Simulation summary

| compound | space group | case | experimental value | theory | remark | result |
|---|---|---|---|---|---|---|
| Al3P2Sb | Imm2 | (100) face, 12.1 Å slab | - | mTASK | - | EA 3.75 eV |
| In4GaAlSb6 | P3m1 | - | - | GGA-PBEsol | - | incompressibility 45 GPa |
| In2RhY6 | P-62m | neutral V(Y) center (13-fold site), simulation box of 27 atoms | - | HSE12s | - | DOS near E_F (about ±0.4 eV) 1.019 states/eV per atom |
| ordered InP0.5Sb0.5 | Cm | (010) face, 6.6 Å slab | - | GGA-PBEsol | - | EA 4.58 eV |
| HgAu2SiSSe3 | Cm | - | - | optPBE-vdW | - | atomic volume 26.1 Å³/atom |
| EuCl2 | Pnma | (010) face, 4.4 Å slab | - | vdW-DF2 | doubtful: it includes the strain energy of another functional's geometry | γ_surf 0.15 J/m² |
| FeRbO6I | P312 | (11-20) face, 5.0 Å slab | - | vdW-DF-cx | - | highest spin magnetic moment among all atomic sites 2.916 Bohr magnetons |
| PtSnTiS6 | Cm | - | - | HSEsol | doubtful | hole effective mass (harmonic mean over directions) 0.544 m0 |
| In3Pd2 | P-3m1 | Li(In) center (6-fold site), sublattice concentration 1/18 | - | MACE-MPA-0 (machine-learned potential) | - | substitution energy E_sub -0.23 eV |
| NbMoVS6 | - | neutral Vac(S) center (next to 1 Nb and 2 V) in a sheet, simulation box of 27 atoms | - | HISS | doubtful: the k-points may have missed a band edge, or a crossing of bands | IP 6.48 eV |
| Sc5SiTe5 | P-1 | P(Te) center (site 3 of 3), sublattice concentration 1/15 | - | PET-OMAD-S (machine-learned potential) | - | substitution energy E_sub 0.22 eV |
| GeTe | P212121 | sheet, 1 layer | - | rev-vdW-DF2 | - | IP 4.84 eV |
| ZnLaSi | P63/mmc | In(Si) center, sublattice concentration 1/12 | - | r2SCAN+rVV10 | - | DOS near E_F (about ±0.4 eV) 0.591 states/eV per atom |
| romarchite (SnO) | - | - | volume 17.46 Å³/atom (diffraction) | DFT-LDA | - | atomic volume 16.7 Å³/atom |
| SnZrO4 | I-4m2 | - | - | r2SCAN+D3(BJ)-ATM | - | calculated min. direct gap 4.255 eV |
| GaRbPH | P3m1 | (11-20) face, 7.9 Å slab | - | HSE | - | calculated band gap 2.37 eV |
| ordered ScAs0.5Sb0.5 | P4/mmm | (110) face, 14.0 Å slab | - | HISS+SOC | doubtful: it includes the strain energy of another functional's geometry | γ_surf 0.57 J/m² |
| Ga4Pd2RuCa | R-3m | neutral V(Ca) center, 32-atom supercell, referenced to the pure elements | - | TM | doubtful: it includes the strain energy of another functional's geometry | E_form 3.28 eV |
| Ga4Ca | I4/mmm | Na(Ca) center, sublattice concentration 1/9 | - | GGA-PBEsol | - | substitution energy E_sub 1.24 eV |
| CuPd2Zr | Pmmn | - | - | GGA-PBEsol | - | DOS near E_F (about ±0.2 eV) 0.407 states/eV per atom; G_VRH 62.63 GPa; Young's modulus (Voigt–Reuss–Hill average) 168.1 GPa; ν_VRH 0.342; polycrystalline longitudinal elastic wave velocity v_l 5.101 km/s; transverse sound velocity v_t of the polycrystalline aggregate 2.497 km/s |
| Sc6Se5S | C2/m | - | - | r2SCAN+D3(BJ) | - | formation energy -1.96 eV per atom |
| Li16AuCu3 | I4/m | - | - | r2SCAN+SOC | - | atomic volume 15.9 Å³/atom |
| CuSn2As3 | Cc | (010) surface, 6.2 Å film | - | r2SCAN+D3(BJ) | doubtful | work function φ 4.82 eV |
| Ru3V2Ge2 | R3m | (11-20) face, 8.3 Å slab | - | HISS | doubtful | EA 4.33 eV |
| BiInSe3 | Pnma | (001) surface, 13.5 Å film | - | SevenNet-0 (machine-learned potential) | - | γ_surf 0.01 J/m² |
| AlCo2Si | P4/mmm | - | - | PBEsol+DMFT | - | largest screened d-shell local moment in the paramagnetic phase 0.143 Bohr magnetons; max. instantaneous d moment 1.315 Bohr magnetons; quasiparticle mass renormalisation 1.324 |
| In7P5Sb2 | P1 | neutral V(P) center (site 4 of 5), simulation box of 28 atoms | - | r²SCAN | - | average outward relaxation of the first-neighbor shell around the defect -0.171 angstrom; maximum host-atom displacement 0.559 angstrom |
| Y2Pt3CuGa4 | C222 | Hf substituting for Y, 1 in 6 | - | HSE12s | doubtful: the cells may differ in a second way, such as a distortion that only some of them made, so their differences needn't come from the stated change | DOS near E_F (about ±0.4 eV) 0.425 states/eV per atom |
| purple plague (AuAl2) | Fm-3m | Mg substituting for Al, 1 in 32 | - | HSE | doubtful | DOS near E_F (about ±0.4 eV) 0.307 states/eV per atom |
| CuScSrTe3 | Cmcm | (110) face, 8.0 Å slab | - | WC | - | calculated band gap 1.10 eV |
| GaCuTa4 | I422 | neutral Ta(Ga) center, simulation box of 24 atoms | - | GGA-PBEsol | - | DOS near E_F (about ±0.4 eV) 0.777 states/eV per atom |
| PdTiGe | P-62m | Cd(Ge) center (next to 6 Pd and 3 Ti), sublattice concentration 1/9 | - | r²SCAN | doubtful: the average over energy may be far from the value at the Fermi level itself, and can even change the other way | DOS near E_F (about ±0.4 eV) 0.634 states/eV per atom |